{"formula": "rubidium hexafluoroantimonate", "sg": "R3̄", "measured": "c = 7.861 Å (single crystal, single-crystal X-ray diffraction)", "xc": "DFT-PBEsol", "remark": "doubtful", "c-axis length [Å]": 7.738}
{"formula": "Cu1 K1 N2 Nb1", "sg": "P4̄m2", "case": "-0.8% isotropic strain within the (100) plane", "xc": "DFT-PBEsol", "c-axis length [Å]": 6.174, "density [g/cm^3]": 4.478, "average nearest-neighbor distance [Å]": 2.203, "minimum distance from K to its nearest neighbors [Å]": 2.822, "longest K bond length in the first coordination shell [Å]": 3.093, "strain perpendicular to the (100) plane [%]": 0.593}
{"formula": "manganese gallium nitride", "sg": "P4/mmm", "case": "+3% isotropic strain within the (001) plane", "xc": "DFT-PBEsol", "remark": "not the ground state; doubtful: the cells may be in different spin or electronic states, so their differences needn't come from the stated change", "c-axis length [Å]": 3.685, "density [g/cm^3]": 7.525, "average nearest-neighbor distance [Å]": 2.042, "minimum distance from Ga to its nearest neighbors [Å]": 2.666, "strain perpendicular to the (001) plane [%]": -1.229}
{"formula": "Co3 Ru1 Si4", "sg": "R3", "case": "+1.5% isotropic strain within the (101̄0) plane", "xc": "DFT-PBEsol", "c-axis length [Å]": 7.914, "density [g/cm^3]": 7.082, "average nearest-neighbor distance [Å]": 2.313, "minimum distance from Ru to its nearest neighbors [Å]": 2.361, "longest Ru bond length in the first coordination shell [Å]": 2.830, "strain perpendicular to the (101̄0) plane [%]": -1.193}
{"formula": "AlBP2", "sg": "P-6m2", "xc": "PBE+D3(BJ)", "remark": "doubtful", "c-axis length [Å]": 6.850}
{"formula": "Pb1 Se5 Sn4", "sg": "I4/mmm", "case": "-1.2% strain applied along the [100] axis", "xc": "DFT-PBE", "c-axis length [Å]": 30.47, "density [g/cm^3]": 6.362, "average nearest-neighbor distance [Å]": 3.013, "minimum distance from Se to its nearest neighbors [Å]": 2.998, "longest Se bond length in the first coordination shell [Å]": 3.107, "mean ε_trans [%]": 0.370}
{"formula": "Al1 La3 O9 Ti2", "sg": "P4/mmm", "case": "+2% isotropic strain within the (100) plane", "xc": "DFT (r2SCAN)", "c-axis length [Å]": 11.90, "density [g/cm^3]": 6.264, "average nearest-neighbor distance [Å]": 2.091, "minimum distance from O to its nearest neighbors [Å]": 1.882, "longest O bond length in the first coordination shell [Å]": 2.071, "strain perpendicular to the (100) plane [%]": -1.278}
{"formula": "barium iron tantalate", "sg": "P4/mmm", "case": "+1.2% strain applied along the [100] axis", "xc": "DFT-PBE", "remark": "not the ground state", "c-axis length [Å]": 8.490, "density [g/cm^3]": 7.225, "average nearest-neighbor distance [Å]": 2.164, "minimum distance from Ba to its nearest neighbors [Å]": 2.794, "longest Ba bond length in the first coordination shell [Å]": 3.081, "mean ε_trans [%]": -0.371}
{"formula": "14H-SiC", "sg": "P3m1", "case": "+0.75% biaxial strain in the (10-10) plane", "measured": "unstrained SiC (P3m1): a = 3.08, c = 35.277 Å (diffraction); unstrained SiC (hexagonal, P63mc): density = 3.21 g/cm³ (293 K)", "xc": "DFT-PBE", "c-axis length [Å]": 35.69, "density [g/cm^3]": 3.132, "average nearest-neighbor distance [Å]": 1.898, "minimum distance from C to its nearest neighbors [Å]": 1.897, "longest C bond length in the first coordination shell [Å]": 1.916, "strain perpendicular to the (101̄0) plane [%]": -0.235}
{"formula": "La1 O6 Rb1 Sn2", "sg": "P4/mmm", "case": "+0.75% isotropic strain within the (100) plane", "xc": "DFT-PBEsol", "c-axis length [Å]": 8.249, "density [g/cm^3]": 6.759, "average nearest-neighbor distance [Å]": 2.202, "minimum distance from Rb to its nearest neighbors [Å]": 2.882, "longest Rb bond length in the first coordination shell [Å]": 3.129, "strain perpendicular to the (100) plane [%]": -0.443}
{"formula": "LaPd2Sb2", "sg": "P4/nmm", "case": "-0.5% biaxial strain in the (100) plane", "measured": "unstrained LaPd2Sb2 (P4/nmm): a = 4.568, c = 10.266 Å (polycrystal)", "xc": "DFT (r2SCAN)", "c-axis length [Å]": 10.36, "density [g/cm^3]": 8.639, "average nearest-neighbor distance [Å]": 2.794, "minimum distance from Sb to its nearest neighbors [Å]": 2.600, "longest Sb bond length in the first coordination shell [Å]": 2.695, "strain perpendicular to the (100) plane [%]": 0.625}
{"formula": "ScGaN2", "sg": "P4/mmm", "case": "+0.5% biaxial strain in the (100) plane", "xc": "DFT-PBE", "c-axis length [Å]": 4.465, "density [g/cm^3]": 5.454, "average nearest-neighbor distance [Å]": 2.206, "minimum distance from N to its nearest neighbors [Å]": 2.206, "longest N bond length in the first coordination shell [Å]": 2.233, "strain perpendicular to the (100) plane [%]": -0.229}
{"formula": "Al3 Ni5 Zn2", "sg": "P4/mmm", "case": "+1% isotropic strain within the (100) plane", "xc": "DFT-PBE", "c-axis length [Å]": 14.92, "density [g/cm^3]": 6.891, "average nearest-neighbor distance [Å]": 2.497, "minimum distance from Zn to its nearest neighbors [Å]": 2.519, "longest Zn bond length in the first coordination shell [Å]": 3.009, "strain perpendicular to the (100) plane [%]": -1.491}
{"formula": "divanadium hydride", "sg": "I4₁/amd", "case": "+1% isotropic strain within the (100) plane", "measured": "unstrained V2H (β1, tetragonal, I41/amd): a = 6.001, c = 6.619 Å", "xc": "DFT-PBE", "c-axis length [Å]": 6.761, "density [g/cm^3]": 5.837, "average nearest-neighbor distance [Å]": 1.817, "minimum distance from H to its nearest neighbors [Å]": 1.816, "longest H bond length in the first coordination shell [Å]": 1.818, "strain perpendicular to the (100) plane [%]": -0.830}
{"formula": "Cu3 Ni1", "sg": "I4/mmm", "case": "-2% strain applied along the [100] axis", "xc": "DFT (r2SCAN)", "c-axis length [Å]": 7.068, "density [g/cm^3]": 9.300, "average nearest-neighbor distance [Å]": 2.488, "minimum distance from Cu to its nearest neighbors [Å]": 2.488, "longest Cu bond length in the first coordination shell [Å]": 2.521, "mean ε_trans [%]": 0.852}
{"formula": "Ag1 I1 O4", "sg": "I4̄2m", "case": "+2% isotropic strain within the (001) plane", "xc": "PBE+D3(BJ)", "remark": "doubtful", "c-axis length [Å]": 6.944, "average nearest-neighbor distance [Å]": 1.922, "minimum distance from I to its nearest neighbors [Å]": 1.808, "longest I bond length in the first coordination shell [Å]": 1.808}
{"formula": "cobalt aluminide", "sg": "R3̄m", "case": "+0.75% strain applied along the [112̄0] axis", "measured": "unstrained CoAl (Pm-3m): density = 6.04 g/cm³", "xc": "DFT-PBEsol", "c-axis length [Å]": 11.50, "density [g/cm^3]": 5.960, "average nearest-neighbor distance [Å]": 2.461, "minimum distance from Al to its nearest neighbors [Å]": 2.461, "longest Al bond length in the first coordination shell [Å]": 2.702, "mean ε_trans [%]": -0.281}
{"formula": "Au2CuIn3", "sg": "P-3m1", "xc": "DFT-PBE", "remark": "doubtful", "c-axis length [Å]": 16.46}
{"formula": "CaCoO2", "sg": "P4/mmm", "case": "+1% uniaxial strain along [100]", "xc": "DFT-PBE", "c-axis length [Å]": 3.237, "density [g/cm^3]": 4.622, "average nearest-neighbor distance [Å]": 2.049, "minimum distance from O to its nearest neighbors [Å]": 1.892, "longest O bond length in the first coordination shell [Å]": 1.920, "mean ε_trans [%]": -0.330}
{"formula": "lead metastannate", "sg": "P4mm", "xc": "DFT-PBEsol", "remark": "doubtful", "c-axis length [Å]": 4.133}
{"formula": "In1 O3 Sc1", "sg": "P6₃/mmc", "case": "-1.5% isotropic strain within the (101̄0) plane", "xc": "DFT-PBEsol", "c-axis length [Å]": 12.35, "density [g/cm^3]": 5.481, "average nearest-neighbor distance [Å]": 2.067, "minimum distance from In to its nearest neighbors [Å]": 2.207, "longest In bond length in the first coordination shell [Å]": 2.247, "strain perpendicular to the (101̄0) plane [%]": 1.527}
{"formula": "Ge1 O8 Si1 Zr2", "sg": "I4̄", "case": "-2% strain applied along the [100] axis", "xc": "DFT (LDA)", "c-axis length [Å]": 10.46, "density [g/cm^3]": 5.790, "average nearest-neighbor distance [Å]": 1.774, "minimum distance from Zr to its nearest neighbors [Å]": 2.087, "longest Zr bond length in the first coordination shell [Å]": 2.300, "mean ε_trans [%]": 0.682}
{"formula": "YbC6", "sg": "P63/mmc", "measured": "a = 4.32, c = 9.207 Å (powder X-ray diffraction)", "xc": "DFT-PBEsol", "remark": "doubtful", "c-axis length [Å]": 8.722}
{"formula": "Fe3Co2Ni", "sg": "P4/mmm", "case": "-1% biaxial strain in the (100) plane", "xc": "DFT-PBE", "c-axis length [Å]": 8.278, "density [g/cm^3]": 8.239, "average nearest-neighbor distance [Å]": 2.464, "minimum distance from Ni to its nearest neighbors [Å]": 2.467, "longest Ni bond length in the first coordination shell [Å]": 2.935, "strain perpendicular to the (100) plane [%]": 1.791}